Calculated properties

At the SCAN0 level, cubic LiAgS (F-43m) shows a calculated minimum vertical band gap of 2.267 eV.

At the HSEsol level, tetragonal HfZrSi2O8 (I-4) (+2.4% equibiaxial strain in (001)) shows a calculated minimum vertical band gap of 5.952 eV.

According to MS2, cubic Cd3ZnS4 (P-43m) has a calculated minimum vertical band gap of 1.582 eV.

At the DFT (r2SCAN) level, cubic Cs2HfBr6 (initial space group I4/m) shows a calculated minimum vertical band gap of 3.695 eV.

According to GLLB-SC, cubic ZrRu2Si (Fm-3m) (at a pressure of 6 GPa) has a calculated minimum vertical band gap of 0.323 eV.

As measured, AgInS2 (chalcopyrite, I-42d) has a band gap of 1.9 eV. According to hybrid DFT (HSE06), CuAu-ordered AgInS2 has a calculated minimum vertical band gap of 1.373 eV.

According to B3PW91, Ga2AlAs3 (P63mc) has a calculated minimum vertical band gap of 1.961 eV.

Measurements on unstrained GaS (hexagonal, P63/mmc) find a smallest direct gap of 3.05 eV. At the DSH level, β-GaS ([1-100], [0001] shear strain component = +3.6%) shows a calculated minimum vertical band gap of 3.301 eV.

At the hybrid DFT (HSE06) level, monoclinic Al2B2NAs3 (Cm) shows a calculated minimum vertical band gap of 0.855 eV.

According to revM06, rhombohedral CuCN (R3m) has a calculated minimum vertical band gap of 6.373 eV.

At the HSE06+D3 level, trigonal BiTeF (P3m1) shows a calculated minimum vertical band gap of 1.791 eV.

At the r²SCAN+SOC level, tetragonal Cu2GaBS4 (I-4) (under uniaxial strain of +4.5% in the [100] direction, other dimensions fixed) shows a calculated minimum vertical band gap of 1.908 eV.

At the r²SCAN50 level, SnHfSi2O8 (C2/m) shows a calculated minimum vertical band gap of 8.430 eV.

In experiments on SnS (Pnma), the smallest direct gap is 1.5 eV (orthorhombic alpha). According to hybrid DFT (HSE06), α-SnS (Pnma) has a calculated minimum vertical band gap of 1.734 eV.

At the hybrid DFT (HSE06) level, monoclinic NaCd2ScSe3S (Cm) shows a calculated minimum vertical band gap of 3.029 eV.

Experiment gives unstrained PbTe (rocksalt, Fm-3m) a smallest direct gap of 0.32 eV (300 K). According to hybrid DFT (HSE06), altaite (PbTe) (under uniaxial strain of +2.25% in the [110] direction, other dimensions fixed) has a calculated minimum vertical band gap of 1.226 eV.

In the lab, unstrained Cu2O (Pn-3m) shows a band gap of 2.1 eV (298 K). At the WC level, cuprite Cu2O (-1.5% equibiaxial strain in (111)) shows a calculated minimum vertical band gap of 0.497 eV.

At the B3PW91 level, IF5 (Cmc21) shows a calculated minimum vertical band gap of 6.698 eV.

At the N12-SX level, trigonal SrMg2P2 (P-3m1) (under uniaxial strain of +2.4% in the [0001] direction, other dimensions fixed) shows a calculated minimum vertical band gap of 2.971 eV, a total energy per atom referenced to zero strain of 4.324 meV/atom and a σ_uniaxial (tensile > 0) of 2.589 GPa.

When MgZn2O3 (alloy, P63mc) is measured, the band gap is 3.99 eV (film, optical transmission). At the SCAN level, tetragonal MgZn2O3 (I-4m2) (-2% equibiaxial strain in (001)) shows a calculated minimum vertical band gap of 1.869 eV.

At the AM05 level, rhombohedral InSc2AlSb4 (R3m) shows a calculated minimum vertical band gap of 0.763 eV.

At the DD-RSH-CAM level, tetragonal BeZn3Te4 (P-4m2) shows a calculated minimum vertical band gap of 2.971 eV.

According to PBE0@PBE, trigonal GaBNP (P3m1) (-3.6% biaxial strain in (0001), no Poisson relaxation) has a calculated minimum vertical band gap of 2.138 eV.

At the SCAN level, tetragonal Cs2SnClBr5 (I4mm) (in the unit cell of Cs2GeClBr5) shows a calculated minimum vertical band gap of 1.982 eV.

According to DFT-PBEsol, orthorhombic Ba3CaTe4 (Cmmm) (+1% equibiaxial strain in (001)) has a calculated minimum vertical band gap of 1.393 eV.

At the HSEsol level, trigonal Al2BAs3 (P3m1) (ε_[0001] = -1%, uniaxial) shows a calculated minimum vertical band gap of 1.160 eV.

According to evGW0@r²SCAN, orthorhombic Rb2Na2HfTe4 (C222) (in the unit cell of Cs2Na2HfTe4) has a calculated minimum vertical band gap of 3.920 eV.

According to DFT-PBEsol, Sr4GeSeI2 (P2/m) (on the lattice of Sr4GeTeI2) has a calculated minimum vertical band gap of 0.164 eV.

At the hybrid DFT (HSE06) level, trigonal Cu3Y3SeS5 (P31m) shows a calculated minimum vertical band gap of 1.641 eV.

At the hybrid DFT (HSE06) level, orthorhombic Rb2Ag2HfS4 (C222) shows a calculated minimum vertical band gap of 3.391 eV.

According to SG4, MgZnTe2 (I-42d) (+1% biaxial strain in the (110) plane, other dimensions held) has a calculated minimum vertical band gap of 1.691 eV.

As measured, unstrained MgSe (zinc blende, F-43m) has a band gap of 4.05 eV (300 K). At the hybrid DFT (HSE06) level, rock-salt MgSe (Fm-3m) (+3.6% shear strain between [110] and [001]) shows a calculated minimum vertical band gap of 3.404 eV, a total energy per atom referenced to zero strain of 3.834 meV/atom and a σ_shear of 1.686 GPa.